Simulation summary

Within r2SCAN+rVV10, trigonal KLi<sub>2</sub>AcAs<sub>2</sub> (space group P-3m1, trigonal) is found to have an energy above the convex hull of 0.0 meV per atom, a cohesive energy of the solid of 3.43 eV per atom, a ρ<sub>calc</sub> of 4.67 g/cm³ and a formation energy with SOC of -1.073 eV per atom.
tetragonal MgAu<sub>5</sub>Sb (space group P4/mmm, tetragonal) was studied in DFT-r2SCAN, where its maximum ρλ over the transport axes equals 10.5 ×10⁻¹⁶ Ω m².
trigonal Mg<sub>3</sub>IrCu<sub>2</sub> (space group P-3m1, trigonal) was studied in DFT-r2SCAN, where its maximum ρλ over the transport axes equals 15.2 ×10⁻¹⁶ Ω m².
Within DFT-r2SCAN, tetragonal LaCuAlGe<sub>2</sub> (space group I-4m2, tetragonal) is found to have an atomic volume of 19.4 A^3/atom.
orthorhombic Pd<sub>3</sub>In<sub>2</sub>Sb (space group Cmcm, orthorhombic) was studied in DFT-r2SCAN, where its C<sub>abs</sub>/V of a small sphere in water (400–700 nm) equals 19 μm²/μm³ and its C<sub>abs</sub>/V of a small sphere in water (700–1350 nm) equals 5.5 μm²/μm³.
Within r2SCAN+U, triclinic Cu<sub>2</sub>Fe<sub>3</sub>Nb(PO<sub>4</sub>)<sub>6</sub> (space group P1, triclinic) is found to have a single-crystal elastic constant C24 of -5.5 GPa, a single-crystal elastic constant C25 of 3.4 GPa, a single-crystal elastic constant C26 of 30.0 GPa, a single-crystal elastic constant C34 of -11.7 GPa, a single-crystal elastic constant C35 of 13.9 GPa and a single-crystal elastic constant C36 of 12.7 GPa.
Ca2MgSi2O7 (space group P-421m) was studied in DFT-HSE06, where its theoretical band gap equals 6.28 eV. In the lab, it shows an optical gap of 7.0 eV (roughly, between 10 K and room temperature, from the excitation spectra of Eu²⁺).
BaMn2(PO4)2 (space group C2) was studied in DFT-HSE06, where its theoretical band gap equals 4.59 eV.
Within DFT-r2SCAN, monoclinic LaAg<sub>5</sub>S<sub>4</sub> (space group C2/m, monoclinic) is found to have a single-crystal elastic constant C11 of 108 GPa, a single-crystal elastic constant C12 of 51.5 GPa, a single-crystal elastic constant C13 of 54.8 GPa, a single-crystal elastic constant C22 of 105 GPa, a single-crystal elastic constant C23 of 37.0 GPa and a single-crystal elastic constant C33 of 62.0 GPa.
monoclinic CaLa<sub>2</sub>PdO<sub>6</sub> (space group P2<sub>1</sub>/c, monoclinic) was studied in DFT-r2SCAN, where its single-crystal elastic constant C44 equals 62.9 GPa, its single-crystal elastic constant C55 equals 48.8 GPa, its single-crystal elastic constant C66 equals 89.1 GPa, its single-crystal elastic constant C15 equals -3.0 GPa, its single-crystal elastic constant C25 equals 7.4 GPa and its single-crystal elastic constant C35 equals -10.4 GPa.
tetragonal CaMnCuGe<sub>2</sub> (space group I-4m2, tetragonal) was studied in DFT-r2SCAN, where its mean net atomic charge of Ca from Bader analysis equals 1.41 e, its mean net atomic charge of Mn from Bader analysis equals 0.55 e, its mean net atomic charge of Cu from Bader analysis equals -0.19 e and its mean net atomic charge of Ge from Bader analysis equals -0.89 e.
orthorhombic CaCdSnO<sub>4</sub> (space group Imma, orthorhombic) was studied in DFT-r2SCAN, where its hole mass along the b-axis equals 1.0 m0, its m*<sub>h</sub>,∥c equals 7.0 m0 and its hole effective mass along a equals 9.4 m0.
orthorhombic Ca<sub>3</sub>Au<sub>7</sub>Ge<sub>4</sub> (space group Imm2, orthorhombic) was studied in DFT-r2SCAN, where its theoretical fundamental gap including spin–orbit effects equals 0.00 eV.
triclinic Sr<sub>2</sub>(HF<sub>2</sub>)(PF<sub>6</sub>)F<sub>2</sub> (space group P-1, triclinic) was studied in DFT-r2SCAN, where its electron mass 17° off the [1−1−1] direction equals 0.60 m0, its electron mass 14° off the [1−11] direction equals 0.62 m0 and its electron mass 25° off the [110] direction equals 0.67 m0.
Within DFT-HSE06, monoclinic RaCmCl<sub>5</sub> (space group C2/c, monoclinic) is found to have a theoretical band gap of 5.41 eV.
Ni2ZnGa4 (space group R-3m) was studied in DFT-r2SCAN, where its Zn quadrupolar coupling constant C<sub>Q</sub> (absolute value) equals 33.1 MHz and its highest pure quadrupole resonance frequency of zinc equals 9.92 MHz.
Within DFT-r2SCAN, tetragonal Ba<sub>2</sub>UO<sub>2</sub>N<sub>2</sub> (space group I4/mmm, tetragonal) is found to have a V<sub>zz</sub> at the Ba nucleus of -10.7 ×10²¹ V/m², a barium electric field gradient (EFG) asymmetry parameter of 0.00, a Ba quadrupolar coupling constant C<sub>Q</sub> (absolute value) of 60.8 MHz, a highest pure quadrupole resonance frequency of barium of 30.4 MHz, a V<sub>zz</sub> at the U nucleus of -9.69 ×10²¹ V/m² and a uranium electric field gradient (EFG) asymmetry parameter of 0.00.
Within DFT-r2SCAN, tetragonal ordered Ta<sub>2.5</sub>Nb<sub>0.5</sub>Rh (space group P-4m2, tetragonal) is found to have a B<sub>0</sub> of 234 GPa.
cubic Cs<sub>2</sub>KUBr<sub>6</sub> (space group Fm-3m, cubic) was studied in r2SCAN+U, where its U magnetic moment equals 2.77 μ_B.
orthorhombic chromium antimonate (space group Cmmm, orthorhombic) was studied in DFT-HSE06, where its theoretical E<sub>g</sub>^dir equals 3.07 eV and its theoretical fundamental gap including spin–orbit effects equals 2.98 eV.
hexagonal KSnAs (space group P6<sub>3</sub>mc, hexagonal) was studied in r2SCAN+rVV10 shifted to the HSE06 gap, where its real part of the refractive index at 589 nm with the electric field perpendicular to c equals 4.02 and its refractive index for 589 nm light polarised parallel to the c-axis equals 2.99.
Within r2SCAN+rVV10, rhombohedral La<sub>8</sub>Ir<sub>3</sub>Te<sub>4</sub>Se (space group R-3m, rhombohedral) is found to have an atomic volume of 30.6 A^3/atom.
rhombohedral Zr<sub>2</sub>AsTe<sub>2</sub> (space group R-3m, rhombohedral) was studied in r2SCAN+rVV10, where its g(E<sub>F</sub>) equals 0.34 per eV per atom.
Within r2SCAN+rVV10 shifted to the HSE06 gap, monoclinic Tl<sub>3</sub>PmEr<sub>2</sub>Se<sub>6</sub> (space group C2/m, monoclinic) is found to have a static refractive index n(0) of 2.74, an optical dielectric constant of 7.51, a real refractive index (589 nm) of 3.00, a static electronic birefringence of 0.088, a birefringence at 589 nm of 0.115 and a photon energy hν at the 1 per micron onset of direct absorption of 2.81 eV.